Computed values

With DFT-HSE06, we obtain for manganese copper sulfide (MnCu<sub>4</sub>S<sub>5</sub>) [I-4] (biaxially strained by +1% in the (001) plane) a calculated band gap of 0.00 eV. Calculations on niobium molybdenum oxide (NbMo<sub>2</sub>O<sub>6</sub>) [P4<sub>2</sub>/mnm] (biaxially strained by -1.5% in the (100) plane) with PBEsol+DMFT yield a calculated band gap of 0.00 eV. Calculations on MgSiO<sub>3</sub> orthopyroxene with DSH yield a calculated band gap of 8.79 eV. Experimentally, it has a band gap of 8.8 eV (enstatite, 300 K, normal-incidence specular reflectance). With DFT-HSE06, we obtain for Ba2IrO4 [I4/mmm] (+0.8% biaxial strain in the (100) plane) a calculated band gap of 0.00 eV. Experiment gives Ba2IrO4 (I4/mmm) a band gap of 0.11 eV (film, 295 K, optical absorption edge). Calculations on a 2D form of TaTiS<sub>2</sub>Se<sub>2</sub> with DFT-HSE06 yield a calculated band gap of 0.00 eV. Calculations on Pb<sub>4</sub>Zn<sub>2</sub>S<sub>3</sub>Te<sub>3</sub> [P3m1] (at a pressure of 3 GPa) with DFT-HSE06 yield a calculated band gap of 0.93 eV. With HSE06+D3(BJ), we obtain for Hf<sub>4</sub>TiSSe<sub>9</sub> [P3m1] a calculated band gap of 0.59 eV. Calculations on indium aluminum antimonide (In<sub>2</sub>AlSb<sub>3</sub>) [C2/m] with DFT-HSE06 yield a calculated band gap of 0.00 eV. Calculations on indium bismuth selenide (In<sub>2</sub>BiSe) [Cmmm] with DFT-r2SCAN yield a calculated band gap of 0.00 eV. Calculations on LaNiRuSn2 [P4/nmm] with DFT-HSE06 yield a calculated band gap of 0.00 eV. With DFT-HSE06, we obtain for zinc indium selenide (Zn<sub>3</sub>In<sub>2</sub>Se<sub>6</sub>) [R3] (uniaxially strained by +2.25% along [11-20], zero transverse strain) a calculated band gap of 1.86 eV. With HSEsol, we obtain for KNaPH [P3m1] (-1.5% uniaxial strain along [11-20]) a calculated band gap of 1.74 eV. Calculations on Sn<sub>2</sub>SeTe [Cm] with DFT-HSE06 yield a calculated band gap of 0.69 eV. With r2SCAN0, we obtain for LiC<sub>2</sub>Se<sub>2</sub> [C2/m] a calculated band gap of 1.85 eV. With DFT (LDA), we obtain for zinc-blende GaN [F-43m] (-2.4% uniaxial strain along [110], other dimensions held) a calculated band gap of 1.75 eV. When unstrained GaN (zincblende, F-43m) is measured, the band gap is 3.3 eV (0 K). Calculations on BaGa<sub>6</sub> intermetallic [Cmcm] with HSEsol yield a calculated band gap of 0.00 eV.